Computed values

r2SCAN+rVV10 predicts that zirconium replacing hafnium (site 1 of 2) in monoclinic Hf₃GeO₈ (P2/m, No. 10) (1 in 6) has a calculated max. energy gap near E_F of 3.133 eV and a calculated gap between the highest occupied and lowest unoccupied levels of 3.133 eV.

HSE06 gives a neutral Pd interstitial in KGdPdO3 (C2/m) (36-atom cell) a calculated max. energy gap near E_F of 1.438 eV, a calculated gap between the highest occupied and lowest unoccupied levels of 1.438 eV, a M_tot per cell of 42 Bohr magnetons and a highest spin magnetic moment among all atomic sites of 6.932 Bohr magnetons.

CAM-B3LYP predicts that Cd substituting for Li (site 2 of 2) in Li2CaPbCl6 (R3) (1 in 8) (remark: doubtful) has a calculated max. energy gap near E_F of 3.747 eV.

HSE12s gives wurtzite-stannite Cu₂HgSiS₄ a calculated max. energy gap near E_F of 1.936 eV and a calculated gap between the highest occupied and lowest unoccupied levels of 1.936 eV.

HSE06 predicts that a neutral indium-on-aluminum antisite defect in monoclinic In₂GaAlP₄ (Pc, No. 7) (32-atom cell) has a calculated max. energy gap near E_F of 1.949 eV and a calculated gap between the highest occupied and lowest unoccupied levels of 1.949 eV. When undoped Al0.25Ga0.25In0.5P (alloy, F-43m) is measured, the band gap is 2.25 eV (disordered alloy, at direct-indirect crossover composition).

HSE06 gives zirconium replacing cadmium in rhombohedral cadmium cyanamide (R3̄m, No. 166) (1 in 8) a calculated max. energy gap near E_F of 3.217 eV and a calculated gap between the highest occupied and lowest unoccupied levels of 0.000 eV.

PBEsol predicts that Cl substituting for O (4-fold site) in SrNi2As2O8 (R-3) (1 in 32) has a calculated max. energy gap near E_F of 0.543 eV and a calculated gap between the highest occupied and lowest unoccupied levels of 0.543 eV.

HSE06 predicts that Ca substituting for W in Ba2WO5 (Pnma) (1 in 4) has a calculated max. energy gap near E_F of 2.034 eV, a calculated gap between the highest occupied and lowest unoccupied levels of 1.476 eV, a M_tot per cell of 2 Bohr magnetons and a highest spin magnetic moment among all atomic sites of 0.831 Bohr magnetons. Measurements on undoped Ba2WO5 (Pnma) find a band gap of 3.9 eV (powder, UV-vis diffuse reflectance).

HSE06 gives titanium replacing bismuth in tetragonal Cu₂BiInSe₄ (I4̄2m, No. 121) (1 in 4) a calculated max. energy gap near E_F of 1.211 eV, a calculated gap between the highest occupied and lowest unoccupied levels of 1.211 eV, a M_tot per cell of 1 Bohr magnetons and a highest spin magnetic moment among all atomic sites of 0.907 Bohr magnetons.

HSE06 predicts that a neutral nitrogen-site vacancy in rhombohedral YScN₂ (R3̄m, No. 166) (28-atom cell) has a calculated max. energy gap near E_F of 0.878 eV and a calculated gap between the highest occupied and lowest unoccupied levels of 0.000 eV.

HSE06 predicts that orthorhombic CsGdMnSe₃ (Cmcm, No. 63) (remark: not the ground state) has a calculated max. energy gap near E_F of 2.015 eV, a calculated gap between the highest occupied and lowest unoccupied levels of 2.015 eV and a highest spin magnetic moment among all atomic sites of 7.072 Bohr magnetons.

DD-r2SCANH predicts that a neutral carbon-site vacancy (3-fold site) in rhombohedral K₃CuC₄N₄ (R3c, No. 161) (48-atom cell) (remark: doubtful) has a calculated max. energy gap near E_F of 5.704 eV.

HSE06 predicts that a neutral barium-site vacancy in tetragonal Ba₂CuWO₆ (I4/mmm, No. 139) (30-atom cell) (remark: doubtful) has a calculated max. energy gap near E_F of 1.056 eV.

HSE06 gives chromium replacing silicon in beta-yttrium pyrosilicate (C2/m, No. 12) (25% Cr) a calculated max. energy gap near E_F of 4.059 eV, a calculated gap between the highest occupied and lowest unoccupied levels of 4.059 eV, a M_tot per cell of 2 Bohr magnetons and a highest spin magnetic moment among all atomic sites of 1.616 Bohr magnetons.

rMS-RPBEl predicts that a neutral Cu-on-Bi antisite in BaCuBiTe3 (P-1) (36-atom cell) has a calculated max. energy gap near E_F of 0.850 eV and a calculated gap between the highest occupied and lowest unoccupied levels of 0.000 eV.

HSE06 gives a neutral N vacancy (4-fold site) in Li3H3N2 (Pm) (32-atom cell) (remark: doubtful: a missing or small moment may come from starting with too little spin, or none) a calculated max. energy gap near E_F of 2.744 eV, a calculated gap between the highest occupied and lowest unoccupied levels of 0.000 eV, a M_tot per cell of 0.000 Bohr magnetons and a highest spin magnetic moment among all atomic sites of 0.000 Bohr magnetons.